We ran r2SCAN0 on C8H6BrN3O2 (space group P-1) (at 2 GPa) and found that its calculated VBM–CBM gap is 4.46 eV. When D1a Cu4Ti is calculated with DFT-r2SCAN, the heat of formation is -0.08 eV per atom. When Cu4Ti (Pnma) is measured, the formation enthalpy is -27.65 kJ/mol (calorimetry).